Simulation summary

crystal  space group  case  method  remark  result  expt.
LiMg2In2  R-3m  -  r2SCAN+rVV10  -  V/N 22 Å3/atom  -
In9Ta4F24  P-1  -  r2SCAN+rVV10  -  net spin moment 0.0 μB/atom  -
Cd2SCl2  P-3m1  -  r2SCAN+D4  -  net spin moment 0.0 μB/atom  -
RbK7ZnSn  P3m1  -  r²SCAN  -  ΔHf -0.1 eV/atom  -
IrSnAs  F-43m  -  r²SCAN  -  ΔHf -0.2 eV/atom  -
GaSn8Ge  P1  -  r²SCAN  -  net spin moment 0.0 μB/atom  -
CsMgH3  R-3m  carriers: holes  a thermal average over PBEsol's bands (fitted to HSE06's)  -  conductivity effective mass of holes from the HSE06 band structure 1.186 m0  -
Y3Sc6Tl2PbC3  P4/mmm  -  anisotropic Eliashberg theory in r2SCAN  -  anisotropic Eliashberg Tc (r2SCAN) 0.0 K  -
Li6BaPd  Cm  -  r²SCAN  -  net spin moment 0.0 μB/atom  -
RbSnI3  R3c  -  r2SCAN+rVV10  -  ρ 4.31 g/cm^3; energy above the convex hull of competing phases 39 meV/atom; cohesive energy of the solid 2.72 eV/atom  -
LaYRu4B4  F222  -  r²SCAN  -  ρ 7.62 g/cm^3; energy above the convex hull of competing phases 11 meV/atom; cohesive energy of the solid 6.39 eV/atom; N(EF) 0.33 per eV per atom  -
Cs3Nb2Cl15  P321  -  r2SCAN+rVV10  -  V/N 34 Å3/atom  -
RuOsIrBe  P4mm  compare: mixture  BEEF-vdW against the same mixture  -  BEEF-vdW energy relative to the mixture of competing phases 95 meV/atom  -
Ba2ZnWO6  Fm-3m  -  r²SCAN  -  optical permittivity ε_opt 4.57; lowest zone-center optical phonon frequency 120 cm⁻¹; maximum phonon frequency ω_max at Γ (with NAC) 813 cm⁻¹; average polar-mode frequency ⟨ω⟩ 161 cm⁻¹  -
beta-ZrI2  -  -  r²SCAN  -  splitting between the top two valence bands at the VBM 0.46 eV; minimum energy separation to the next conduction band for states near the CBM 0.00 eV; minimum energy spacing between the highest and second-highest valence bands near the band edge 0.21 eV; larger of the average electron and hole effective masses in r2SCAN 1.00 m0; electron–hole directional contrast (r2SCAN) 12.2  -
HfS3  P2_1/m  -  r2SCAN+rVV10  without LO-TO splitting  ω_max(Γ) 531 cm⁻¹  highest zone-centre phonon 524 cm⁻¹ (monoclinic P2_1/m, single crystal, 300 K, Raman)
Lu2Te4O11  C2/c  -  G₀W₀@r2SCAN (with r2SCAN's spin-orbit coupling added)  -  theoretical smallest direct gap from G0W0 with spin-orbit coupling 5.15 eV; theoretical energy difference between the lowest direct and fundamental quasiparticle gaps (G₀W₀ including spin–orbit coupling) 0.00 eV  -
ReGaSi  Cmcm  -  r2SCAN+rVV10  -  V/N 13 Å3/atom  -
Li3P2  I4/mmm  -  r²SCAN  -  net spin moment 0.0 μB/atom  -
Ba2PtBi2  Immm  wavelength: 633, thickness: 10  PBEsol  -  smallest principal value of ħω_p 0.97 eV; median-to-maximum ratio of the plasma frequencies along the three principal axes 0.75; reflectance (633 nm) 49 %; localized surface plasmon resonance quality factor −ε1/ε2 at 633 nm 0.00; lightness in CIE L*a*b* colour space 76; CIELAB red–green component -5  -
Yb2SnGe2  P4/mbm  -  r²SCAN  -  ρ 8.74 g/cm^3; energy above the convex hull of competing phases -32 meV/atom; cohesive energy of the solid 3.72 eV/atom; N(EF) 0.74 per eV per atom  -
cubic LaAlO3  Pm-3m  -  r²SCAN  -  ΔHf -3.6 eV/atom  LaAlO3 (perovskite, R-3c): formation enthalpy -1801.6 kJ/mol (298 K)
Li2ZnF4  C2/m  -  r²SCAN  -  V/N 11 Å3/atom  -
CaSb2O4  C2/m  -  HSE06  -  theoretical E_gap 3.7 eV  -
Hf4TaN5  R-3m  -  r²SCAN  -  V/N 11 Å3/atom  -
Hg3ZrTe2Br6  R-3m  no spin  r2SCAN+rVV10  -  ΔHf -0.9 eV/atom  -
Li2AgPb  F-43m  -  anisotropic Eliashberg theory in PBEsol, with spin-orbit coupling  -  superconducting transition temperature from anisotropic Eliashberg theory including spin-orbit coupling 0.5 K  -
Nb2CN  P6_3/mmc  -  r²SCAN  -  ρ 7.85 g/cm^3; cohesive energy of the solid 7.24 eV/atom; N(EF) 0.297 per eV per atom  -
Ga3Po2Br5  P1  -  r2SCAN+rVV10  -  Fröhlich coupling constant for electrons 1.52; binding energy of the large electron polaron 25.4 meV; static dielectric constant ε0 in the Fröhlich polaron model 8.6; ⟨ħω_LO⟩ 16 meV  -
NaInSe2  R-3m  -  r²SCAN  without LO-TO splitting  ω_max(Γ) 204 cm⁻¹  -
NaH  P6_3/mmc  -  HSE06  -  theoretical E_gap 3.4 eV  -
Ca6HgSI6Br6  R-3  -  r²SCAN  -  net spin moment 0.0 μB/atom  -